- RhKRb$_2$Cl$_6$ [P$\bar{3}$m1, No. 164], point defect V$_{\mathrm{Cl}}^{×}$, 30-atom supercell, referenced to the pure elements: PET-OMat-S (machine-learned potential) E$_f$ 2.37 eV
- BiSeI [P21/m], sheet, 2 layers: HSE06+D3 electron affinity χ 4.47 eV; vs measured: BiSeI (Pnma): electron affinity = 4.1 eV (film, UPS ionisation energy minus the measured optical gap)
- Sm2Ru2O7 [Fd-3m], N substituting for O (next to 4 Sm), 1 in 28: GGA-PBEsol lattice parameter a 10.18 Å, doped-site bond distance d$_{avg}$, averaged over the 4 nearest neighbours 2.185 Å, ΔV$_{atom}$/V$_{atom}$ -0.120 %
- Ge3SiC4 [Pm]: r²SCAN density of states N(E) averaged over approximately E$_F$ ± 0.4 eV 0.217 states/eV per atom
- Sn$_2$Ge$_3$S$_2$Se$_3$ (010) surface [Cm, No. 8], 4.0 Å thick: HSE calculated lowest direct bandgap 1.724 eV
- WLiFrO$_4$ [I$\bar{4}$, No. 82], point defect V$_{\mathrm{Fr}}^{×}$, 28-site supercell: GGA-PBEsol total magnetization of the cell 1.001 μ_B, maximum atom-resolved spin moment 0.069 μ_B
- RhMn$_3$, (111) surface slab, with a thickness of about 8 Å: GGA-PBEsol lattice parameter a 5.023 Å, mean distance to the closest neighbouring atom 2.340 Å, distance between the outermost atomic planes 6.230 Å
- MgTaRh2 [I4/mmm], (100) surface, 4.2 Å film: r²SCAN E$_{vac}$ − E$_F$ 4.29 eV
- Ti2In2N [R-3m], (10-11) surface, 8.1 Å film: r2SCAN+rVV10 density of states N(E) averaged over approximately E$_F$ ± 0.2 eV 0.589 states/eV per atom
- Pd7AlGe2 [I4/mmm], (100) surface, 6.0 Å film: DFT-LDA E$_{vac}$ − E$_F$ 4.90 eV
- Zn$_4$Ag$_4$TaSc$_7$ [I4/mmm, No. 139], pair arrangement: intermediate: HSE (remark: doubtful: it includes the strain energy of another functional's geometry) pairwise interaction energy ΔE$_{int}$ (positive = repulsive) -0.291 eV
- β-AlLiH$_4$ (001) surface, 7.8 Å thick: r²SCAN electron affinity χ 1.95 eV
- Sn$_6$MgBa$_2$ [P$\bar{3}$m1, No. 164]: GGA-PBEsol formation energy -0.51 eV/atom
- CuNiYLa (010) surface [Amm2, No. 38], 5.6 Å thick: MACE-MPA-0 (machine-learned potential) surface formation energy 0.99 J m-2
- Zr2ZnAl, (100) film, about 11 Å thick ({110} on the underlying tetragonal axes), with Tl for the outermost Al: HSE calculated VBM–CBM gap 0.00 eV
- FrAgSnF6 [P312]: SOGGA calculated VBM–CBM gap 2.31 eV
- Sn$_2$NiY$_6$ [P$\bar{6}$2m, No. 189], point defect Pb$_{\mathrm{Sn}}$, 1/6 substitution: r²SCAN lattice parameter a 8.530 Å, unit cell dimension c 3.916 Å, doped-site bond distance d$_{avg}$, averaged over the 11 nearest neighbours 3.414 Å, ΔV$_{atom}$/V$_{atom}$ 0.338 %
- La$_4$Ge$_2$As [I$\bar{4}$2d, No. 122], point defect Al$_{\mathrm{Ge}}$, 1/8 substitution: GGA-PBEsol density of states N(E) averaged over approximately E$_F$ ± 0.4 eV 0.736 states/eV per atom
- Mn$_4$VZr [F$\bar{4}$3m, No. 216], point defect v$_{\mathrm{Zr}}^{×}$, 24-site supercell: GGA-PBEsol density of states N(E) averaged over approximately E$_F$ ± 0.4 eV 1.372 states/eV per atom, total magnetization of the cell 0.000 μ_B, maximum atom-resolved spin moment 0.000 μ_B
- Pd5Ag2CuAuSn3 [Cm]: r²SCAN density of states N(E) averaged over approximately E$_F$ ± 0.4 eV 0.355 states/eV per atom, mixing energy relative to Pd$_5$Ag$_2$Cu$_2$Sn$_3$ and Pd$_5$Ag$_2$Au$_2$Sn$_3$ in the Imm2 structure -0.551 meV per atom
- rocksalt InP, point defect Fe$_{\mathrm{In}}$, 6.25% Fe-doped: r²SCAN density of states N(E) averaged over approximately E$_F$ ± 0.4 eV 0.455 states/eV per atom
- Ga$_2$Au$_3$Y [C2/m, No. 12]: mBEEF density of states N(E) averaged over approximately E$_F$ ± 0.4 eV 0.332 states/eV per atom
- KCuCl2 [R-3m], (11-20) surface, 9.7 Å film: HISS ionisation energy 7.09 eV
- Ru$_2$V$_3$TiSi$_4$ [Amm2, No. 38]: GGA-PBEsol atomic volume 13.5 Å3/atom
- CoZrScSi$_2$ (010) surface [C2/m, No. 12], 7.7 Å thick: vdW-DF3-opt1 density of states N(E) averaged over approximately E$_F$ ± 0.2 eV 0.906 states/eV per atom
- Al$_5$Ga$_2$InP$_8$ [Pm, No. 6], point defect V$_{\mathrm{P}}^{×}$ (site 6 of 8), 32-atom supercell, referenced to the pure elements: MACE-MPA-0 (machine-learned potential) E$_f$ 3.59 eV
- UNa$_2$O$_4$ (100) surface [Pbam, No. 55], 14.2 Å thick: GGA-PBEsol surface formation energy 0.53 J m-2
- Al$_5$Cu$_2$Ni$_2$Ru (110) surface [P4/mmm, No. 123], 6.3 Å thick: GGA-PBEsol density of states N(E) averaged over approximately E$_F$ ± 0.2 eV 0.508 states/eV per atom
- Zn$_3$Pt$_2$Pd$_2$Mn [Pmmm, No. 47]: r²SCAN formation energy -0.62 eV/atom
- VZrTe$_4$, two-dimensional crystal: r2SCAN+rVV10 E$_{vac}$ − E$_F$ 5.25 eV
- tetragonal Pb$_3$O$_4$, point defect Se$_{\mathrm{O}}$ (site 1 of 2), 1/16 substitution: DFT-LDA calculated widest DOS gap near the Fermi level E$_F$ 1.071 eV, calculated energy separation between the highest filled and lowest empty states 1.071 eV; vs measured: undoped Pb3O4 (red lead, P42/mbc): band gap = 2.25 eV
- PtTiSi$_2$ (010) surface [Pmn2$_1$, No. 31], 5.6 Å thick: GGA-PBEsol E$_{vac}$ − E$_F$ 4.26 eV